Calculated properties

According to r2SCAN, CsPbIF2 [P4/mmm, #123] has a volume of 32.6 Å³ per atom. According to PBEsol, rhombohedral BiFeO3 (+0.75% equibiaxial strain in (0001)) (remark: doubtful) has a hole mass (harmonic mean over directions) of 3.042 m_e. At the vdW-DF-cx level, Sn2Ga2O5 [P-3m1] (remark: doubtful) shows a density of states within about 0.2 eV of the Fermi level of 0.147 states/eV per atom. At the PET-OMat-S (machine-learned potential) level, Cr2SbBi [P-6m2, #187] shows a volume of 21.8 Å³ per atom. According to PBEsol, TiSi2O6 [C222, #21] (at 3 GPa) has a hole mass (harmonic mean over directions) of 2.041 m_e. At the PET-OMat-S (machine-learned potential) level, Ti4C3N [Pm-3m, #221] shows a formation energy of -1.13 eV per atom. According to WC, RhCo [Pm-3m, #221] (remark: doubtful: it includes the strain energy of another functional's geometry) has an energy relative to the P-6m2 structure of 143.5 meV/atom. At the r2SCAN level, CuIn4 [I4/mmm, #139] (uniaxially strained by +1.5% along [100]) shows a calculated band gap of 0.00 eV. According to PBE+D3(BJ), ReSSe [P-6m2, #187] (remark: doubtful) has a lattice constant c of 12.32 Å. At the LDA level, Pb4SeTe3 [R-3m] (+3% uniaxial strain along [11-20]) shows a calculated smallest direct gap of 0.606 eV. When SnO2 (P42/mnm) is measured, the volume is 11.91 Å³/atom (diffraction). According to rigid-ion Morse (force field), SnO2 [R32, #155] has a volume of 29.0 Å³ per atom. In the lab, InAs (P63mc) shows a highest zone-centre phonon of 217.2 cm⁻¹ (nanostructure, 78 K, Raman scattering). At the PBE level, wurtzite InAs (-3% equibiaxial strain in (0001)) (remark: without LO-TO splitting) shows a highest zone-center phonon frequency of 214 cm⁻¹. According to LDA, MoSeTe [P-6m2, #187] (remark: doubtful) has a hole mass (harmonic mean over directions) of 0.927 m_e. At the PBE level, BiVN2F2 [Cmmm, #65] shows a longest distance from F to its first shell of neighbours of 2.111 Å. According to PBEsol, Zr3Ge3N8 [Imm2] (+2% uniaxial strain along [001]) has a mean electron effective mass of 0.27 electron masses. According to PBE, InScAlN3 [P3m1, #156] has a volume of 13.8 Å³ per atom.